1. RbTlPtI6 (#216): GGA-PBEsol volume 36.9 Å³/atom
2. Pb4SSeTe2 (#12): GGA-PBE volume 31.6 Å³/atom
3. ideal beta-cristobalite silicon dioxide, +2.4% uniaxial strain along [001]: GGA-PBE electron effective mass 1.51 m_e [measured: SiO2 (amorphous): electron mass 0.5 m_e (film, tunnelling effective mass, thermally grown thin oxide, Fowler-Nordheim tunnelling)]
4. 1T-tin(IV) selenide (#164): optB88-vdW volume 27.4 Å³/atom [measured: volume 25.64 Å³/atom (diffraction)]
5. HfZrGeSiO8 (I-4): HSE06 calculated smallest direct gap 6.360 eV
6. ceria (cerium(IV) oxide), +2% biaxial strain in the (111) plane: GGA-PBEsol lattice constant a 5.432 Å, density 7.140 g/cm³, mean distance to the nearest neighbour 2.294 Å, shortest distance from Ce to its first shell of neighbours 2.294 Å, longest distance from Ce to its first shell of neighbours 2.371 Å, strain normal to the (111) plane -2.149 % [measured: unstrained CeO2 (cubic, Fm-3m): density 7.3 g/cm³; unstrained CeO2 (fluorite, Fm-3m): a = 5.413 Å (powder, XRD)]
7. Ge2SbScSe5, sheet, -1% biaxial strain in its plane: r²SCAN (remark: doubtful) electron affinity 3.84 eV
8. tetragonal platinum monosulfide, +1% biaxial strain in the (001) plane: optB88-vdW (remark: without LO-TO splitting) highest zone-center phonon 458 cm-1
9. L10 PtZn (#123): WC density of states within about 0.2 eV of the Fermi level 0.223 states/eV per atom, mean Fermi velocity 11.06 10⁵ m/s
10. CdZn (P-6m2): GGA-PBE lattice constant a 2.913 Å, lattice constant c 5.248 Å, density 7.652 g/cm³, mean distance to the nearest neighbour 2.913 Å
11. Al4PAs3 (Pmm2): GGA-PBE transverse speed of sound in a polycrystal 3.549 km/s, elastic Debye temperature 413.6 K
12. InScN2 (P3m1): GGA-PBEsol lowest optical phonon at the zone centre (negative if imaginary) 121.3 cm⁻¹, mean electronic relative permittivity 6.930
13. Zr2Ge2SeO (P4mm), on the lattice of Zr2Ge2SO: GGA-PBE mean distance to the nearest neighbour 2.551 Å, mean distance from the Se site to its 5 nearest neighbours 2.677 Å
14. Ga3PAsSb (#156): PET-OMat-S (machine-learned potential) volume 24.8 Å³/atom
15. AsVSe4 (#187): PBE+D3(BJ) density 5.860 g/cm³, mean distance to the nearest neighbour 2.572 Å, lattice constant a 3.356 Å, lattice constant c 12.83 Å, mean distance from the As site to its 6 nearest neighbours 2.644 Å
16. BaCaHf2O6 (#123): GGA-PBEsol (remark: without LO-TO splitting) highest zone-center phonon 825 cm-1
17. CoSe (P63/mmc), at 3 GPa: r2SCAN+rVV10 density of states within about 0.2 eV of the Fermi level 0.765 states/eV per atom, mean Fermi velocity 3.528 10⁵ m/s
18. Al2PAs (R3m): PBE+D3(BJ) hole mass (harmonic mean over directions) 0.283 m_e, shear modulus (Hill average) 43.27 GPa, Young's modulus (Hill average) 109.6 GPa, elastic constant C11 144.8 GPa, elastic constant C12 49.73 GPa
19. lanthanum aluminum oxide (LaAlO3) (#140), +3% biaxial strain in the (001) plane, other dimensions held: PBE0@PBE calculated smallest direct gap 6.180 eV [measured: unstrained LaAlO3 (R-3c): band gap 5.6 eV (single crystal, optical measurement)]
20. Ca4Fe6WO16 (#42): PBE+U lattice constant a 13.88 Å, lattice constant b 13.88 Å, lattice constant c 9.846 Å
21. Ti2CN (#123), +2% uniaxial strain along [100]: GFN1-xTB (tight binding) energy relative to the unstrained cell 3.916 meV/atom, uniaxial stress, positive in tension 6.053 GPa
22. WMoO6 (#123), at 10 GPa: GGA-PBE (remark: doubtful) density of states within about 0.2 eV of the Fermi level 0.071 states/eV per atom
23. GaAl2As3 (P3m1): HSE06@PBE calculated smallest direct gap 1.853 eV
24. PtPdGeSi (#26): GGA-PBE density of states within about 0.2 eV of the Fermi level 0.256 states/eV per atom